Calculated properties

* NiRu₃Sb₈ [P2/m, no. 10]: DFT (r2SCAN) distance between the nearest nickel and antimony atoms 2.59 Å, distance between the nearest ruthenium and antimony atoms 2.62 Å
* Sc₃Co₂Zn₉ [Immm, no. 71]: DFT (r2SCAN) electron occupation of the 3d subshell per scandium atom 2.2, EF-referenced center of mass of the occupied Sc 3d partial DOS -1.75 eV, electron occupation of the 3d subshell per cobalt atom 8.0, EF-referenced center of mass of the occupied Co 3d partial DOS -1.94 eV, electron occupation of the 3d subshell per zinc atom 10, EF-referenced center of mass of the occupied Zn 3d partial DOS -7.49 eV
* SbSBr [Pnma]: r2SCAN+rVV10 modulus of elasticity in shear 13.2 GPa, elastic modulus (E) 33.4 GPa, transverse contraction ratio 0.27, volumetric mass density 4.83 g/cm^3, bulk modulus of elasticity 22.7 GPa, elastic anisotropy (universal index) 0.88 [measured: density 4.94 g/cm³ (298 K, X-ray)]
* ScNpMoO6 [P42nm]: r2SCAN+U magnetization M 0.44 μ_B/atom
* Pb8O5(AsO4)2 [C2/m]: DFT (r2SCAN) mean atomic volume 18.1 Å³ per atom [measured: volume 17.71 Å³/atom (diffraction)]
* Sr₂LaRuO₆ [P2₁/c, no. 14]: DFT (r2SCAN) E(VB) − E(VB−1) in the spin channel of the valence-band maximum 0.06 eV
* Ca₂Ni₃IrGa₄ [P4̄m2, no. 115]: DFT (r2SCAN) enthalpy of formation -0.51 eV atom⁻¹
* CoFeAlO₄ [P4₁, no. 76]: r2SCAN+U hole effective mass mh* in the (001) plane 4.9 m_0, hole effective mass along [001] 12 m_0